According to PBEsol, Hf2TiV6Mn3 (Immm) has an atomic volume of 14 Å³ per atom. According to PET-OMAD-S (machine-learned potential), CuGaC4P4 (P-43m) has an atomic volume of 29 Å³ per atom. According to MS0, NiAs-type MgSe has an atomic volume of 20 Å³ per atom. At the PET-OMat-S (machine-learned potential) level, AgMnO2 (C2/m) (remark: not the ground state) shows an atomic volume of 13 Å³ per atom. At the rVV10 level, MoGeO2 (C2/m) shows an atomic volume of 13 Å³ per atom. At the r2SCAN level, Ra4BiP3H4 (R3m) shows an atomic volume of 29 Å³ per atom. At the AM05 level, RbO2F2 (C2/m) (remark: doubtful: it relaxed to a cell whose proportions differ from the given one's by over 8%) shows an atomic volume of 22 Å³ per atom. According to PET-MAD-S 1.6 (machine-learned potential), TaSi3CGe3 (Pmm2) has an atomic volume of 19 Å³ per atom. At the r2SCAN+D3(BJ) level, YLuO3 (Pnma) shows an atomic volume of 13 Å³ per atom. At the GFN1-xTB (tight binding) level, NbS2 (R-3m) shows an atomic volume of 16 Å³ per atom. At the r2SCAN+SOC level, Rb2MgCdF6 (Fm-3m) shows an atomic volume of 15 Å³ per atom. At the PET-OMat-S (machine-learned potential) level, InAlO3 (R3m) (at 6 GPa) shows an atomic volume of 11 Å³ per atom. At the PBEsol level, InGa5Sb6 (P3m1) shows an atomic volume of 30 Å³ per atom. At the SevenNet-0+D3(BJ) (machine-learned potential) level, BeS (P-3m1) (-2% biaxial strain in the (0001) plane) shows an atomic volume of 15 Å³ per atom. At the HSE12s+SOC level, Ga5Al2P3Sb4 (R3m) (-3% biaxial strain in the (0001) plane) shows an atomic volume of 24 Å³ per atom. At the LAK level, Mg2NiCu3 (R-3m) shows an atomic volume of 14 Å³ per atom. According to r2SCAN, Sr2CrTaO6 (I4/m) (remark: not the ground state) has an atomic volume of 12 Å³ per atom. According to r2SCAN+D3(BJ), TiSHBr (R3m) has an atomic volume of 16 Å³ per atom. According to r2SCAN+D3(BJ)-ATM, Na2YBiO4 (P2/m) has an atomic volume of 14 Å³ per atom. According to HSE06, Cd2RuZn3 (R-3m) has an atomic volume of 16 Å³ per atom. In the lab, SrSnO3 (Pnma) shows a volume of 13.13 Å³/atom (diffraction). According to WC, SrSnO3 (R-3c) has an atomic volume of 14 Å³ per atom. According to r2SCAN, CaZr2Ir2 (I4/mmm) (+3% biaxial strain in the (001) plane) has an atomic volume of 23 Å³ per atom. Measurements on unstrained BAsO4 (I-4) find a volume of 11.26 Å³/atom (diffraction). According to PBEsol+D3(BJ), cristobalite-type BAsO4 (I-4) (+2.4% biaxial strain in the (110) plane) has an atomic volume of 12 Å³ per atom. At the LDA level, Zn6S3Se2Te (P-4m2) shows an atomic volume of 21 Å³ per atom.